- SnGe<sub>2</sub>SiSe<sub>8</sub> [P-4], neutral interstitial tin, 48 atoms per supercell: HSE06 hybrid DFT calculated largest energy gap near the Fermi level 1.955 eV, calculated HOMO-LUMO gap 1.955 eV
- Cs<sub>2</sub>SrCdCl<sub>6</sub> [Fm-3m], neutral chlorine vacancy, 30 atoms per supercell: r2SCAN meta-GGA calculated largest energy gap near the Fermi level 2.389 eV, calculated HOMO-LUMO gap 0.753 eV
- stannite Cu2CdGeSe4 [I-42m], Pd substituting for Ge, 1 in 5: HSE06 hybrid DFT calculated largest energy gap near the Fermi level 0.254 eV, calculated HOMO-LUMO gap 0.053 eV [observed: undoped Cu2CdGeSe4 (tetragonal stannite, I-42m): band gap 1.2 eV (single crystal, 300 K, optical absorption)]
- HgO [P3221], Pd substituting for Hg, 1 in 12: DD-r2SCANH calculated largest energy gap near the Fermi level 1.965 eV, calculated HOMO-LUMO gap 1.965 eV [observed: undoped HgO (montroydite, Pnma): band gap 1.9 eV]
- Pt<sub>2</sub>SSe<sub>3</sub>, antimony incorporated on the selenium sublattice (site 5 of 6) in a sheet, 8.33% Sb doping: optB88-vdW calculated largest energy gap near the Fermi level 0.987 eV, calculated HOMO-LUMO gap 0.000 eV
- Ge<sub>3</sub>N<sub>4</sub> (germanium nitride) [I4<sub>1</sub>/amd], copper incorporated on the germanium sublattice (4-fold site), 1 out of 12: DFT-LDA calculated largest energy gap near the Fermi level 1.633 eV, calculated HOMO-LUMO gap 0.000 eV
- AgBiSnS<sub>4</sub> [Imma], silicon incorporated on the tin sublattice, 1 out of 4: HSE06 hybrid DFT calculated largest energy gap near the Fermi level 0.888 eV, calculated HOMO-LUMO gap 0.888 eV
- Ba<sub>2</sub>ZnAs<sub>2</sub> [C2/c], gallium incorporated on the zinc sublattice, 1 out of 6: HSE06 hybrid DFT (remark: doubtful: the k-mesh, or the interpolation on it, may be too coarse) calculated largest energy gap near the Fermi level 1.108 eV
- K2Pb2AsSb [P3m1], Ge substituting for Sb, 1 in 4: r2SCAN meta-GGA calculated largest energy gap near the Fermi level 0.431 eV, calculated HOMO-LUMO gap 0.000 eV
- Pb<sub>7</sub>S<sub>2</sub>Se<sub>2</sub>Te<sub>3</sub> [P-1], neutral selenium-on-tellurium antisite defect (site 2 of 2), 28 atoms per supercell: HSE06 hybrid DFT calculated largest energy gap near the Fermi level 0.938 eV, calculated HOMO-LUMO gap 0.938 eV
- FrRb2Br3 [P-3m1], neutral Fr-on-Rb antisite, 24-atom cell: HSE06 hybrid DFT calculated largest energy gap near the Fermi level 5.183 eV, calculated HOMO-LUMO gap 5.183 eV
- Ba<sub>2</sub>RuAlO<sub>6</sub> [R-3m], neutral barium vacancy (site 1 of 2), 40 atoms per supercell: r2SCAN meta-GGA (remark: not the ground state) calculated largest energy gap near the Fermi level 0.408 eV, calculated HOMO-LUMO gap 0.000 eV
- C40 chromium disilicide [P6<sub>2</sub>22], vanadium incorporated on the chromium sublattice, 1 out of 9: r2SCAN meta-GGA calculated largest energy gap near the Fermi level 0.209 eV, calculated HOMO-LUMO gap 0.000 eV [observed: undoped CrSi2 (hexagonal C40, P6222): band gap 0.4 eV (quoted from earlier experiments)]
- Na<sub>2</sub>SrSnI<sub>6</sub> [R3], cesium incorporated on the sodium sublattice (site 2 of 2), 1 out of 6: HISS calculated largest energy gap near the Fermi level 3.848 eV, calculated HOMO-LUMO gap 3.848 eV
- CdCN<sub>2</sub> (cadmium cyanamide) [R-3m], arsenic incorporated on the cadmium sublattice, 1 out of 8: HSE06 hybrid DFT calculated largest energy gap near the Fermi level 2.606 eV, calculated HOMO-LUMO gap 0.000 eV
- Nb2AsP [Pc]: HSE06 hybrid DFT (remark: doubtful: the k-points may have missed a band edge, or a crossing of bands) calculated largest energy gap near the Fermi level 0.332 eV, calculated HOMO-LUMO gap 0.332 eV